How well do first-principles methods describe KNO3-IV?

Shear modulus: lab: 7.17 GPa | calculated: r2SCAN 12.9 GPa
Volume: lab: 15.96 Å³/atom (298 K, diffraction) | calculated: r2SCAN 14 Å³/atom; PET-OMAD-S (machine-learned potential) 15.7 Å³/atom; PET-MAD-S 1.6+D3(BJ) (machine-learned potential) 15.02 Å³/atom; LDA 13.86 Å³/atom; PBEsol+D3 15.02 Å³/atom; r2SCAN+rVV10 14.84 Å³/atom
Density: lab: 2.11 g/cm³ (orthorhombic, 298 K); 2.1 g/cm³ (niter, orthorhombic) | calculated: r2SCAN 2.4 g/cm³; LDA 2.422 g/cm³; r2SCAN+rVV10 2.26 g/cm³
Cohesive energy: lab: 1804.1 kJ/mol, or 3.7396 eV per atom (enthalpy of atomisation at 298 K) | calculated: r2SCAN 3.89 eV/atom; r2SCAN+rVV10 3.94 eV/atom
Young's modulus: lab: 18.9 GPa | calculated: r2SCAN 32.4 GPa
Poisson's ratio: lab: 0.32 | calculated: r2SCAN 0.26
Formation energy: lab: -492.5 kJ/mol, or -1.021 eV/atom (formation enthalpy, 298 K) | calculated: r2SCAN+rVV10 -1.11 eV/atom; r2SCAN -1.057 eV/atom